Calculated properties

Calculations on NbOFBr₂ (C2) with HSE06+D3(BJ) yield a calculated band gap of 3.4 eV.
With DFT (LDA), we obtain for ZrMoGe4 (Cmmm) a calculated band gap of 0.0 eV.
With DFT (LDA), we obtain for IrZnCuGa (F4̄3m) a calculated band gap of 0.0 eV.
With HISS, we obtain for BeZnSnPbBi₄ (I4̄) a calculated band gap of 0.0 eV.
With HLE17, we obtain for ordered Hg₀.₄Zn₀.₆Se₀.₈Te₀.₂ (R3m) a calculated band gap of 0.0 eV.
Calculations on Ga₅N₂PAs₂ (R3m) with DFT-HSE06 yield a calculated band gap of 0.0 eV.
Calculations on ZnBi₂SnO₆ (R3) with GW (G0W0@PBEsol) yield a calculated band gap of 4.1 eV.
Calculations on BaLaAu₂Sn₂ (P3̄m1) (+0.5% uniaxial deformation along [0001]) with DFT-HSE06 yield a calculated band gap of 0.0 eV.
Calculations on PbZn₃Se₂Te₂ (Cm) with DFT-HSE06 yield a calculated band gap of 1.6 eV.
Experimentally, HfS2 (P-3m1) has a band gap of 1.9 eV. With rev-vdW-DF2, we obtain for hafnium disulfide (R3̄m) a calculated band gap of 0.9 eV.
With mBJ, we obtain for MnRe₃Ga₄Si₄ (I4mm) (+3% uniaxial deformation along [110]) a calculated band gap of 0.2 eV.
With SCAN0, we obtain for ordered Sn₀.₂₅Si₀.₇₅ (P3̄m1) (P = 3 GPa) a calculated band gap of 1.2 eV.
With DFT-HSE06, we obtain for Ir₃Au (Cmmm) a calculated band gap of 0.0 eV.
With PBEsol+D3, we obtain for Al4PAs3 (Amm2) a calculated band gap of 1.2 eV.
With PBEsol+D3(BJ), we obtain for MgGeP₂O₈ (C2/m) a calculated band gap of 3.6 eV.
Calculations on VPd (Pmma) (+1.5% uniaxial deformation along [100]) with AM05 yield a calculated band gap of 0.0 eV.
Calculations on lead metaniobate (C2/m) with DFT-PBEsol yield a calculated band gap of 2.4 eV.
Calculations on LaAgGa₂Al (I4̄m2) with LDA (VWN) yield a calculated band gap of 0.0 eV.
Calculations on Cu₂Au (Immm) (lattice parameters set to Pd₂Au values) with HSE12s yield a calculated band gap of 0.0 eV.
In experiments on ZnTe (P63mc), the band gap is 2.3 eV (nanostructure, micro-photoluminescence of single nanowires at room temperature). With r²SCAN0, we obtain for hexagonal zinc telluride (P6₃mc) (-0.75% uniaxial deformation along [112̄0]) a calculated band gap of 3.2 eV.
Calculations on Ge₃Si₁₁ (I4̄m2) (lattice parameters set to Sn₃Si₁₁ values) with GW (G0W0@r²SCAN) yield a calculated band gap of 1.2 eV.
Calculations on Ru2Pt (Immm) with DFT-HSE06 yield a calculated band gap of 0.0 eV.
Experiment gives unstrained S (native sulfur, Fddd) a band gap of 2.6 eV (approximate). Calculations on sulfur (C222₁) (+0.75% (001) biaxial strain) with HSE06+D3 yield a calculated band gap of 2.9 eV.
Calculations on Al₃B₂As₅ (R3m) with M06-SX yield a calculated band gap of 1.4 eV.